When zinc-blende CdS (temperature: 900, bands: hse06, carriers: holes, doping: 19) is calculated with r2SCAN's bands fitted to HSE06's (with spin-orbit coupling), the E_g of the adopted band structure in HSE06 with spin-orbit interaction is 2.12 eV.
When monoclinic Sc5S7 (C2/m) is calculated with r2SCAN+rVV10, the net magnetization is 0.00 Bohr magnetons per atom.
We ran hybrid DFT (HSE06) on trigonal InGeTe3 (P-31m) and found that its calculated smallest valence-to-conduction band separation at the same k-point is 1.30 eV and its calculated band gap with SOC is 0.78 eV.
We ran DFT (PBEsol) on AuTl8 (I4/mmm) and found that its net magnetization is 0.00 Bohr magnetons per atom.
When the (310) face of orthorhombic MgBe2Te3 (Cmc21) is calculated with DFT (r2SCAN), the γ_surf is 0.35 J m⁻².
When tetragonal KAgO (I4/mmm) is calculated with hybrid DFT (HSE06), the volume per atom is 22.6 Å³ per atom. In the lab, it shows a volume of 22.40 Å³/atom (diffraction).
When HfTaN (P-3m1) is calculated with DFT (r2SCAN), the net magnetization is 0.00 Bohr magnetons per atom.
We ran DFT (r2SCAN) on tetragonal NdAgOS (P4/nmm) (remark: the doped crystal may be unstable) and found that its λ (r2SCAN, electron doping of 0.05 e/atom) is 0.78, its ω_log (r2SCAN, electron doping of 0.05 e/atom) is 9.4 meV, its T_c (anisotropic, r2SCAN, 0.05 e⁻/atom doping) is 5.0 K and its r2SCAN superconducting transition temperature at a doping of 0.05 electrons per atom is 4.7 K.